First-principles data

O3-NaCoO₂ (R3̄m, rhombohedral), +2% [11̄00] uniaxial strain by WC => calculated band gap E_g 0.7 eV
Ag by MACE-MPA-0 (machine-learned potential) => volume per atom 18 Å^3/atom [experiment: volume = 16.87 Å³/atom (diffraction)]
cubic perovskite PbSnO₃ by CHGNet 0.3.0 (machine-learned potential) (remark: without LO-TO splitting) => top zone-centre optical mode 544 cm^-1
cubic MnPt₂Al (Fm3̄m, cubic) by revPBE => net magnetic moment μ 1.0 μ_B/atom